Task: estimate the PET-MAD-S 1.6 (machine-learned potential) result for CaO.
Answer: average volume per atom 14 Å³ per atom
Experimentally, it has a volume of 13.94 Å³/atom (298 K, diffraction).

Q: What does AM05 give for La2NiGeO6 [#123] (remark: doubtful)?
A: The max. atomic spin moment m_s is 0.398 Bohr magnetons.

Task: estimate the AM05 result for ordered K0.5Na1.5Ga3 [#107].
Answer: calculated VBM–CBM gap 0.0 eV

Q: What does PW91 give for GaInAsN [#160]?
A: The average volume per atom is 20 Å³ per atom.